GeF₄ in I4/mmm, No. 139 was studied in PET-MAD-S 1.6+D3(BJ) (machine-learned potential), where its mean atomic volume equals 11.3 Å³/atom. As measured, GeF4 (I-43m) has a volume of 16.50 Å³/atom (diffraction). 3C-Ag was studied in PET-OMAD-S (machine-learned potential), where its mean atomic volume equals 16.6 Å³/atom. Experimentally, it has a volume of 17.06 Å³/atom (diffraction). Within MACE-MPA-0+D3(BJ) (machine-learned potential), bismuth sulfide (BiS₂) in C2/m, No. 12 (-0.8% uniaxial strain along [100]) is found to have a mean atomic volume of 23.1 Å³/atom. monoclinic InSe in C2/m, No. 12 was studied in PBEsol+D3, where its mean atomic volume equals 25.1 Å³/atom.